Q: What does r²SCAN with spin-orbit coupling give for cubic Cs₂TlAlH₆ (Fm3̄m)?
A: The spin splitting at the valence edge in r2SCAN is 0.000 meV, the Rashba coefficient of the valence edge in r2SCAN is 0.00 eV Å, the spin splitting at the conduction edge in r2SCAN is 0.000 meV, the Rashba coefficient of the conduction edge in r2SCAN is 0.00 eV Å and the valley splitting of the valence edge in r2SCAN is 0.000 meV.

Task: estimate the HSE result for orthorhombic KAuO₂ (Cmcm).
Answer: calculated band gap 3.0 eV

Q: What does GGA-PBE give for tetragonal NaFe₂Ge₂ (I4/mmm)?
A: The formation energy is 0.0 eV per atom.

Q: What does r²SCAN+U+rVV10 give for rhombohedral Mn₃TeI₄ (R3m)?
A: The density is 4.08 g/cm³ and the energy above competing phases is 142 meV/atom.

Task: estimate the r²SCAN result for monoclinic Na₃NbO₄ (P2₁).
Answer: formation energy -2.4 eV per atom

Task: estimate the r²SCAN result for hexagonal YHSe (P6̄m2).
Answer: magnetic moment 0.0 μB per atom

Q: What does r²SCAN give for tetragonal CuNiPd₂Te₂ (P4̄m2)?
A: The shear modulus is 17 GPa and the Young's modulus is 49 GPa.

Q: What does r²SCAN+D4 give for tetragonal V₂Pt₃ (I4/mmm)?
A: The formation energy is -0.6 eV per atom.

In experiments on BiF5 (I4/m), the volume is 15.26 Å³/atom (diffraction).
Q: What does r²SCAN+rVV10 give for tetragonal BiF₅ (P4/nbm)?
A: The volume is 11 Å³ per atom.

Q: What does r²SCAN give for tetragonal K₂U₃O₉ (P4mm)?
A: The magnetic moment is 0.0 μB per atom.

Q: What does HSE give for orthorhombic Zn₂MoO₄ (Imm2)?
A: The calculated least direct gap is 1.58 eV.

Q: What does r²SCAN+U give for trigonal Ba₄Ni₃O₉ (P312)?
A: The volume is 14 Å³ per atom.

Q: What does r²SCAN give for monoclinic Y₅Mo₂O₁₂ (C2/m)?
A: The density is 5.50 g/cm³, the energy above competing phases is -34 meV/atom and the cohesive energy is 6.82 eV/atom.

Task: estimate the r²SCAN result for cubic ZrMnPt₂ (Fm3̄m).
Answer: volume 17 Å³ per atom

Task: estimate the r²SCAN+rVV10 result for monoclinic Ta₈CoTe (C2/m).
Answer: magnetic moment 0.0 μB per atom

Q: What does r²SCAN+U give for orthorhombic CaMn₂Cl₆ (Pnnm)?
A: The magnetic moment is 0.0 μB per atom.

Task: estimate the HSE result for lithiophilite (LiMnPO₄).
Answer: formation energy -2.4 eV per atom

Q: What does r²SCAN give for orthorhombic YNiIr₂Si₂ (Imma)?
A: The shear modulus is 103 GPa and the Young's modulus is 265 GPa.

Task: estimate the r²SCAN result for cubic Sr₂HfGeO₆ (Fm3̄m).
Answer: density 7.04 g/cm³, energy above competing phases 8 meV/atom and cohesive energy 6.17 eV/atom

Task: estimate the r²SCAN+U result for NaMnF5 (P21).
Answer: formation energy -2.7 eV per atom

Task: estimate the r²SCAN result for rhombohedral Ti₂V₂O₉ (R3̄m).
Answer: calculated least direct gap 2.84 eV

Task: estimate the r²SCAN+rVV10 result for trigonal Na₂TeI₆ (P3̄1m).
Answer: energy above competing phases 8 meV/atom

Q: What does r²SCAN give for hexagonal Mo₂P₃ (P6̄m2)?
A: The density is 6.07 g/cm³, the energy above competing phases is 10 meV/atom, the cohesive energy is 4.89 eV/atom and the states at Fermi level is 0.18 per eV per atom.

Q: What does r²SCAN give for monoclinic CaVSiO₅ (P2₁/c)?
A: The density is 3.66 g/cm³, the energy above competing phases is -6 meV/atom and the cohesive energy is 6.26 eV/atom.

Q: What does r²SCAN give for orthorhombic CsRbNiO₃ (Ama2)?
A: The volume is 21 Å³ per atom.

Task: estimate the HSE result for K2SiP2 (Ibam).
Answer: formation energy -0.5 eV per atom

Q: What does r²SCAN+U give for FeRhO3 (P63/mmc)?
A: The formation energy is -1.3 eV per atom.

Q: What does r²SCAN+U+rVV10 give for rhombohedral NaTi₂Cl₆ (R3) (remark: the magnetic order is undecided)?
A: The magnetic moment is 0.3 μB per atom.

Task: estimate the r²SCAN+U result for trigonal NaMnOF (P3m1).
Answer: magnetic moment 0.0 μB per atom

Q: What does r²SCAN+rVV10 give for tetragonal ThCuPO (P4/nmm)?
A: The magnetic moment is 0.0 μB per atom.

Task: estimate the G0W0@r²SCAN result for rhombohedral NaCoS₂ (R3̄m) (start: r²SCAN).
Answer: least direct gap by G0W0 from r2SCAN 1.65 eV and excess of the least direct gap over the band gap by G0W0 from r2SCAN 0.11 eV

Q: What does r²SCAN+rVV10 give for monoclinic O₂H₅Br (C2/m)?
A: The calculated least direct gap is 4.38 eV.